Simulation summary

We ran r2SCAN+rVV10 on ClOV [Pmmn, #59] and found that its E_f is -2.26 eV per atom. Measurements on it find a formation enthalpy of -607 kJ/mol (298.15 K).
When HfO5Te [Cc, #9] is calculated with r2SCAN meta-GGA, the E_f is -2.10 eV per atom.
When Si3Sr5 [I4/mcm, #140] is calculated with r2SCAN meta-GGA, the E_f is -0.48 eV per atom. In the lab, it shows a formation enthalpy of -350 kJ/mol (powder, 298 K, Knudsen effusion mass spectrometry and weight loss).
When ordered Mg1.875Hg0.125GaPN4 [P1, #1] is calculated with r2SCANh, the E_f is -0.92 eV per atom.